Computed values

## LiNbO$_{6}$Sc$_{2}$ in Pmn2$_{1}$
r2SCAN results
V/N: 11.6 Å3/atom

## Rb2TeS2 in Pmmn
r2SCAN+rVV10 results
V/N: 31.5 Å3/atom

## AsMn$_{3}$S$_{2}$ in Immm
r2SCAN results
V/N: 17.5 Å3/atom

## Sc2NiPtP2 in Pmn21
r2SCAN results
V/N: 14.8 Å3/atom

## AsFe$_{2}$GeTi$_{2}$ in Pmc2$_{1}$
r2SCAN results
V/N: 14.2 Å3/atom

## AlAs$_{2}$AuK$_{2}$ in P4$_{2}$/m
r2SCAN results
V/N: 28.3 Å3/atom

## RaAl2Se4 in C2
HSEsol results
V/N: 32.6 Å3/atom

## Fe$_{5}$O$_{6}$ in P$\bar{1}$
r2SCAN+U results
V/N: 10.7 Å3/atom

## Co21Sn2B6 in Fm-3m
r2SCAN results
V/N: 10.0 Å3/atom

## BiZr in P6$_{3}$/mmc
r2SCAN results
V/N: 27.4 Å3/atom
measured: BiZr (Cmcm): volume = 24.80 Å³/atom (293 K, diffraction)

## Na2PdS2 in Cmc21
PBE results
V/N: 20.6 Å3/atom

## Li3MnPS in P4/nmm
r2SCAN+rVV10 results
V/N: 15.7 Å3/atom

## Th3Pt3Bi4 in I-43d
r2SCAN+rVV10 results
V/N: 25.4 Å3/atom

## BaSbSc in P4/nmm
r2SCAN results
V/N: 33.3 Å3/atom

## SrBiO2I in I4mm
r2SCAN+rVV10 results
V/N: 22.5 Å3/atom
measured: SrBiO2I (Cmcm): volume = 22.80 Å³/atom (diffraction)

## F$_{7}$Ni$_{2}$Rb$_{2}$ in P4/mmm
r2SCAN+U results
V/N: 14.4 Å3/atom

## Nd$_{4}$Sb$_{3}$ in I$\bar{4}$3d
r2SCAN+rVV10 results
V/N: 30.2 Å3/atom
measured: volume = 29.38 Å³/atom (diffraction)

## OPrS in Cmce
PBE results
V/N: 19.2 Å3/atom

## BeCu$_{2}$O$_{3}$ in P$\bar{4}$m2
r2SCAN results
V/N: 9.3 Å3/atom

## F$_{4}$MoTl in C2
r2SCAN results
V/N: 17.9 Å3/atom

## AuBaSn in P$\bar{6}$m2
r2SCAN results
V/N: 31.5 Å3/atom

## CrSe$_{3}$Y in Pnma
r2SCAN results
V/N: 22.0 Å3/atom

## CuNi$_{3}$ in R$\bar{3}$m
r2SCAN results
V/N: 10.7 Å3/atom

## B$_{3}$FeMo in Cmcm
r2SCAN results
V/N: 8.4 Å3/atom

## InLuOs$_{2}$ in Fm$\bar{3}$m
r2SCAN results
V/N: 17.5 Å3/atom

## CsPtPb4 in I4/mcm
r2SCAN results
V/N: 35.5 Å3/atom

## SiTe$_{3}$Y in P2$_{1}$/c
r2SCAN results
V/N: 30.9 Å3/atom

## KNi$_{2}$S$_{2}$ in I4/mmm
r2SCAN results
V/N: 18.1 Å3/atom
measured: volume = 18.44 Å³/atom (diffraction)

## F$_{4}$PbPd in P4$_{2}$/mmc
r2SCAN results
V/N: 17.9 Å3/atom

## O$_{6}$PbTa$_{2}$ in Amm2
r2SCAN results
V/N: 13.9 Å3/atom

## Ag$_{3}$Ho$_{4}$Os in Im$\bar{3}$m
r2SCAN results
V/N: 21.8 Å3/atom

## As$_{4}$Ba$_{2}$Fe$_{3}$ in Ibam
r2SCAN results
V/N: 23.7 Å3/atom